Formula, Space group, System, expt., Theory, Remark, Result
BaLa2Zn3, P4/mmm, "neutral zinc vacancy (14-fold site), 24-atom simulation cell", -, WC, -, density of states N(E) averaged over approximately EF ± 0.4 eV 0.949 states/eV per atom
CaBiBS4, C2/m, -, -, HISS+SOC, -, calculated lowest direct bandgap 2.951 eV; harmonic mean of the directional hole effective masses 0.627 m_e
alpha-sodium monouranate(100), -, 14.2 Å thick layer, -, LDA+SOC, -, ionization energy 5.8 eV
Mg2AlGa3O8, Cm, -, -, r2SCAN, -, mean Al–neighbor distance (4 nearest neighbors) 1.909 angstrom; mean Ga–neighbor distance (4 nearest neighbors) 1.941 angstrom
InBiSb, P63/mmc, -, -, r2SCAN+rVV10, -, calculated Eg 0.0 eV
TiTaW(11-20), P3m1, 11.3 Å thick layer, -, r2SCAN, -, average nearest-neighbour interatomic distance 2.680 angstrom; separation of the film's two opposite outermost atomic planes 8.954 angstrom; shortest interatomic distance 2.640 angstrom
Cs2SnBr2Cl2I2, Fmmm, -, -, r2SCAN, -, volume 39 Å3/atom
Mg4Au3Cu(11-20), R-3m, 6.8 Å thick layer, -, PBEsol, -, γ_surf 1.0 J m-2
In7P2As4Sb, P1, "neutral As vacancy (site 3 of 4), 42-atom cell, from the pure elements", -, N12, doubtful: it includes the strain energy of another functional's geometry, E_f 2.6 eV
Cs5F4Cl, C2/m, "neutral F vacancy (site 1 of 2), 30-atom cell", -, TM, "doubtful: the moment doesn't fit the electron count, so bands are partly filled on this k-mesh", total spin magnetic moment of the cell 0.819 μ_B; largest on-site spin moment 0.020 μ_B
NbV2C, Cmcm, "(010) surface, 13.2 Å film", -, vdW-DF3-opt1, -, electron work function 4.1 eV
Hf3ZrCo4Ni4In4, P-43m, -, -, PBEsol, -, net spin moment 0.2 μB per atom
Fe3Ir13, Amm2, "neutral Fe-on-Ir antisite (site 3 of 7), 32-atom cell, Ir-rich", -, r2SCAN+rVV10, doubtful: it includes the strain energy of another functional's geometry, E_f 0.0 eV
Y3PtPd2Sn3, P31m, -, -, WC, -, density of states N(E) averaged over approximately EF ± 0.4 eV 0.397 states/eV per atom
Bi4S3Te3, Cm, "neutral S-on-Te antisite (site 2 of 3), 30-atom cell, from the pure elements", -, PBEsol+D3(BJ), doubtful: it includes the strain energy of another functional's geometry, E_f -0.2 eV
Ba3Zn2P4, C2/m, -, -, PBEsol, -, modulus of rigidity (Hill average) 32.35 GPa; Young's modulus E in the Hill approximation 80.29 GPa; Poisson's ratio (Hill) 0.241; isotropic aggregate VP 4.381 km s⁻¹; transverse acoustic velocity vT in polycrystalline form 2.558 km s⁻¹; θD^el 289.3 K
BaYAgSe3(110), Cmcm, 12.1 Å thick layer, -, HSE12s, -, calculated Eg 2.4 eV
Rb3K2CuAs2, R-3m, -, -, r2SCAN+D4+SOC, -, formation enthalpy -0.4 eV per atom
Ir3PtAl4, P4/mmm, -, -, HISS, -, calculated Eg 0.0 eV
GeO, -, "Al substituting for Ge in a sheet, 12.5% Al", -, HISS, doubtful, ionization energy 4.9 eV
LiTl, Pm-3m, -, volume 20.07 Å³/atom (diffraction), PBEsol, -, volume 20 Å3/atom
Hf4ZrTi3O4, Cm, -, -, r2SCAN, -, crystallographic density Dx 9.863 g/cm^3; average nearest-neighbour interatomic distance 2.219 angstrom; a-axis lattice constant 10.10 angstrom; cell parameter along the b axis 6.256 angstrom; c lattice constant 7.375 angstrom; conventional-cell β 132.9 degrees
VNi14Ge, P4/mmm, -, -, mBEEF, doubtful, density of states N(E) averaged over approximately EF ± 0.4 eV 0.811 states/eV per atom; spin polarization ratio near the Fermi energy -60.44 %; largest on-site spin moment 1.305 μ_B
GeSi3C3Sn, Pm, "substitutional arsenic on the tin site, substitution level 1/4", -, PBEsol, -, density of states N(E) averaged over approximately EF ± 0.4 eV 0.095 states/eV per atom
Lu2Ni2In, P4/mbm, "(100) surface, 3.6 Å film", -, HSE06, -, calculated Eg 0.0 eV
Al5P3Sb2, Imm2, -, -, PBEsol, -, formation enthalpy -0.3 eV per atom
ilmenite-type LN, -, "substitutional cobalt on the lithium site, dopant: Co, 12.5%", -, HISS, -, calculated HOMO-LUMO gap 2.001 eV; total spin magnetic moment of the cell 2 μ_B; largest on-site spin moment 2.705 μ_B
BaCa3Se4(110), P4/mmm, 12.2 Å thick layer, -, r2SCAN, -, ionization energy 4.5 eV
ZrTi3CrC5, R3m, "neutral Zr vacancy, 40-atom cell, from the pure elements", -, HSE06, doubtful: it includes the strain energy of another functional's geometry, E_f 7.3 eV
RhPoBr, C2/m, -, -, optB88-vdW, -, formation enthalpy -0.4 eV per atom
Ti3Ru2Au, P4/mmm, -, -, PBEsol, -, volume 15 Å3/atom
MgRhCoSi, F-43m, -, -, HSE06, doubtful: it includes the strain energy of another functional's geometry, formation enthalpy -0.5 eV per atom